GdPPt, film with its surfaces parallel to the (11-20) planes, thickness ≈ 10 Å, Y substituted for the outermost Gd / PBEsol+U+D3(BJ) / net spin moment 1.42 μB/atom
HgO (C2/c) / HSE06+D3(BJ) / theoretical maximum gap around the Fermi energy 2.545 eV / theoretical gap between the highest occupied and lowest unoccupied levels 2.545 eV [measured: HgO (Pnma): band gap 2.2 eV (at an unstated temperature)]
fluorite-type CoSi2, gallium substituting for cobalt (Ga(Co)), substituted fraction x = 1/8 / DFT (r2SCAN) / unit-cell parameter a 5.372 angstrom / avg. dopant–NN distance (8 neighbors) 2.492 angstrom / lattice volume change on a per-atom basis 3.260 %
MoNb10 (C2/m, no. 12), (001) face, 18.5 Å thick / SG4 / electronic density of states near the Fermi level (within about 0.2 eV) 1.308 states/eV per atom
MoN6W5 (P3m1, no. 156), neutral vacant nitrogen site (Va(N)) (site 3 of 6), supercell size: 48 atoms / DFT (r2SCAN) / electronic density of states near the Fermi level (within about 0.4 eV) 0.642 states/eV per atom
Nb5Ni (Cmmm, no. 65), (100) face, 9.1 Å thick / PET-OMat-S (machine-learned potential) / surface energy 2.04 J/m2
Cu13Pd3 (Amm2, no. 38), neutral antisite palladium on the copper sublattice (Pd(Cu)) (site 5 of 7), 32-atom supercell, Pd-rich conditions / SevenNet-0 (machine-learned potential) / ΔE_f 0.04 eV
Te2W (P-6m2, no. 187) / rev-vdW-DF2 / volume 27.4 Å^3/atom
HfNiRhZn (I-4m2, no. 119) / DFT (PBEsol) / electronic density of states near the Fermi level (within about 0.4 eV) 0.383 states/eV per atom
AsGa3NP (Imm2, no. 44) / MGGAC / average electron effective mass 0.12 m0
ZrPt6Zn5 (C2/m), neutral Zn vacancy (site 2 of 3), 36-atom cell / r2SCAN+SOC / electronic density of states near the Fermi level (within about 0.4 eV) 0.256 states/eV per atom
CuO6V2 (P-1, no. 2) / HISS / net spin moment 0.11 μB/atom